Computed values

Calculations on MgHgAuAlO₄ in No. 10 with r2SCAN yield a high-frequency dielectric constant ε_∞ (r2SCAN) of 6.59.
Calculations on niobium oxynitride (NbON) in No. 61 with HSE06 yield a calculated bandgap of 2.71 eV. Measurements on NbON (P21/c) find an optical gap of 2.1 eV (at an unstated temperature, on a film).
Calculations on Mg₂MnAu₃Sb₃ in No. 119 with r²SCAN+DMFT at 600 K with a fixed double counting, paramagnetic, with an assumed rate for phonons yield a DMFT resistivity at 600 K of 344 μΩ·cm.
Calculations on Li₂BaSnS₄ in No. 121 with r²SCAN+rVV10 yield an incompressibility of 42 GPa.